First-principles data

1. rock-salt NiO, In incorporated on the Ni sublattice, 1 of 16 replaced: r2SCAN (remark: not the ground state) a 4.224 Å, average of the 6 shortest interatomic distances from the doping site 2.156 Å, ΔV_atom/V_atom 2.554 %
2. In3Al2N3P2 (#8), Pb incorporated on the In sublattice (site 2 of 3), 1 of 9 replaced: r2SCAN a 18.63 Å, lattice parameter b 3.634 Å, c-axis lattice parameter 5.168 Å, average of the 4 shortest interatomic distances from the doping site 2.445 Å, ΔV_atom/V_atom 1.502 %
3. CdNi3O4 (#223): r2SCAN a 5.419 Å, density 7.356 g/cc, mean nearest-neighbour (NN) spacing 1.970 Å, average distance from Cd to its 8 nearest neighbors 2.347 Å
4. SrPtPd2As (C2/m), Mg substituting for Sr, 1 in 6: r2SCAN a 8.285 Å, lattice parameter b 8.282 Å, c-axis lattice parameter 5.594 Å, average of the 16 shortest interatomic distances from the doping site 3.270 Å, ΔV_atom/V_atom -2.009 %
5. W3Cr2N5 (#187): r2SCAN a 2.800 Å, c-axis lattice parameter 13.81 Å
6. Li2MgSnS4 (Pc): r2SCAN a 6.441 Å, lattice parameter b 6.871 Å, c-axis lattice parameter 10.29 Å, density 2.661 g/cc, mean nearest-neighbour (NN) spacing 2.411 Å, ∠(a, c) of the conventional cell 128.6 deg
7. LiVF6 (#12): PBEsol a 9.219 Å, lattice parameter b 5.383 Å, c-axis lattice parameter 5.323 Å, ∠(a, c) of the conventional cell 125.3 deg
8. K2Ti2O5 (#12), S incorporated on the O sublattice (next to 1 Ti), 1 of 20 replaced: r2SCAN a 11.36 Å, lattice parameter b 3.765 Å, c-axis lattice parameter 6.869 Å, avg. dopant–NN distance 2.194 Å, ΔV_atom/V_atom 3.516 %
9. IrRh5Al6 (#12): r2SCAN a 4.216 Å, lattice parameter b 12.64 Å, c-axis lattice parameter 5.960 Å
10. Hf2Zr7 (#189), Nb incorporated on the Hf sublattice, 1 of 6 replaced: r2SCAN a 8.728 Å, c-axis lattice parameter 3.131 Å, average of the 11 shortest interatomic distances from the doping site 3.129 Å, ΔV_atom/V_atom -0.702 %
11. Zr2Ti2VC5 (#166): r2SCAN a 3.156 Å, c-axis lattice parameter 38.39 Å
12. CaIrO3 (#182), Ga incorporated on the Ir sublattice, 1 of 6 replaced: r2SCAN a 5.493 Å, c-axis lattice parameter 5.150 Å, average of the 6 shortest interatomic distances from the doping site 1.999 Å, ΔV_atom/V_atom -0.335 %
13. CrN2 (#194): r2SCAN a 2.714 Å, c-axis lattice parameter 7.320 Å [experiment: a = 2.747, c = 7.367 Å (synchrotron X-ray diffraction at 0.1 MPa)]
14. TaMnCo2 (#225), Mo incorporated on the Mn sublattice, 1 of 8 replaced: r2SCAN a 5.968 Å, average of the 8 shortest interatomic distances from the doping site 2.594 Å, ΔV_atom/V_atom 0.966 %
15. Bi2Sb2STe5 (#8): r2SCAN+D3(BJ) a 7.419 Å, lattice parameter b 4.280 Å, c-axis lattice parameter 20.41 Å
16. Al2AsSb (#26): PBEsol a 4.174 Å, lattice parameter b 7.221 Å, c-axis lattice parameter 6.859 Å